DFT results

- B1 scandium phosphide: DFT (r2SCAN) formation energy -1.69 eV/atom [experiment: formation enthalpy = -343 kJ/mol (298 K, Knudsen effusion at 1767-2209 K)]
- NbSn2 in Fddd: DFT (r2SCAN) magnetic moment 0.00 μB/atom
- TiO in Pm-3m, (110) surface: DFT (r2SCAN) work function 2.65 eV [experiment: TiO (phase not stated): work function = 4.7 eV (photoemission spectroscopy)]
- MgZn2In4Al3SnSbN12 in P1: G0W0 with spin-orbit coupling calculated band gap 2.02 eV
- Cu2MgO4 in I41/amd: r2SCAN+U calculated least direct gap 1.28 eV
- scandia in Pbcn: DFT (r2SCAN) density 4.05 g/cm³, energy above competing phases 71 meV/atom, cohesive energy 7.10 eV/atom [experiment: Sc2O3 (Ia-3): cohesive energy = 7.07 eV per atom (heats of formation); Sc2O3 (cubic, Ia-3): density = 3860 kg/m³, or 3.86 g/cm³]
- Ti3C2Bi2(0001) slab in R-3m: r2SCAN+rVV10 surface energy 0.20 J/m2
- Cu3Sc2AlO6 in P63/mcm: DD-RSH-CAM with spin-orbit coupling calculated excess of the least direct gap over the band gap by DD-RSH-CAM 0.00 eV
- Li2CuAl in Pmmm, (001) surface: DFT-PBEsol surface energy 0.88 J/m2
- SnSeS in F-43m: r2SCAN+rVV10 formation energy -0.48 eV/atom
- K3Zn4InF12 in Im-3m: hybrid DFT (HSE06) calculated band gap 5.05 eV
- PdHf2Te2 in I4/mmm: r2SCAN+rVV10 calculated band gap 0.00 eV
- CdZnO2(320) slab in Pna21: DFT (r2SCAN) surface energy 1.03 J/m2
- NaSbSe2(10-17) slab in R-3m: r2SCAN+rVV10 surface energy 0.40 J/m2
- KBaPdTaO6(211) slab in F-43m: r2SCAN+rVV10 (remark: may be polar) surface energy 1.63 J/m2
- K16Cd8Te15 in C2: r2SCAN+rVV10 density 3.89 g/cm³, energy above competing phases 31 meV/atom, cohesive energy 2.60 eV/atom
- alpha-manganese pyrovanadate: r2SCAN+U formation energy -2.33 eV/atom
- Cu4ZnSi2S7 in Cc, (010) surface, slab: large: the study of adsorption in HSE06+D4 (starting from r2SCAN's structures) (remark: at this coverage) adsorption energy of H by HSE06+D4 -0.09 eV
- PrNi4Cd in F-43m: DFT (r2SCAN) density 9.09 g/cm³, energy above competing phases 12 meV/atom, states at Fermi level 0.46 per eV per atom
- CuRh2O4 in I41/amd: r2SCAN+U magnetic moment 0.14 μB/atom
- PbBe2BPO7 in Pc: DFT (r2SCAN) magnetic moment 0.00 μB/atom
- magnesium arsenide in I-42d: r2SCAN+rVV10 bulk modulus 53 GPa
- Ba3PtO4(103) slab in I4/mmm: DFT (r2SCAN) (remark: may be polar) surface energy 0.83 J/m2
- PdGeTeO6 in P312: DFT (r2SCAN) shear modulus 73 GPa, Young's modulus 190 GPa